Formula & Space group & System & Method & Remark & Result & experimental value \\
\hline
SnMgSi2O7 & No. 5 & - & HSE06@PBE & - & calculated E_gap 5.09 eV & - \\
Cr2LaB6 & No. 71 & - & DFT-PBEsol & - & formation enthalpy -0.58 eV atom⁻¹ & - \\
AlB7P8 & No. 25 & - & PET-MAD-S 1.6+D3(BJ) (machine-learned potential) & - & atomic volume 16.9 Å3/atom & - \\
RbCsH2 & No. 123 & - & vdW-DF-C09 & without LO-TO splitting & ω_max(Γ) 744 cm^-1 & - \\
PbSiP2 & No. 156 & - & PET-MAD-S 1.6 (machine-learned potential) & doubtful: it includes the strain energy of another functional's geometry & formation enthalpy 0.00 eV atom⁻¹ & - \\
ZrGeO4 & R-3m & - & MACE-MPA-0 (machine-learned potential) & doubtful: it relaxed to a cell whose proportions differ from the given one's by over 8% & atomic volume 10.4 Å3/atom & ZrGeO4 (I41/a): volume 10.41 Å³/atom (diffraction) \\
beta-yttrium pyrosilicate & No. 12 & uniaxial strain ε = +0.8% along [001] & MACE-MPA-0 (machine-learned potential) & - & strain-induced change in total energy 0.310 meV/atom; uniaxial stress σ (positive in tension) 0.919 GPa & - \\
GaIn5P6 & No. 6 & uniaxial strain ε = -1.5% along [010] & HSE06@PBE & - & calculated minimum direct energy gap 1.484 eV & - \\
spinel cadmium indate & - & - & optB86b-vdW & - & calculated minimum direct energy gap 1.104 eV & - \\
ScTeCl & - & isolated sheet, +2.4% in-plane uniaxial strain perpendicular to the shortest lattice vector & DFT-HSE06 & - & IP 7.51 eV & - \\
BiAl2Ni6Sb & No. 25 & - & MACE-MPA-0 (machine-learned potential) & - & formation enthalpy -0.12 eV atom⁻¹ & - \\
Zn3S2Se & P3m1 & - & DFT (LDA) & - & atomic volume 19.5 Å3/atom & - \\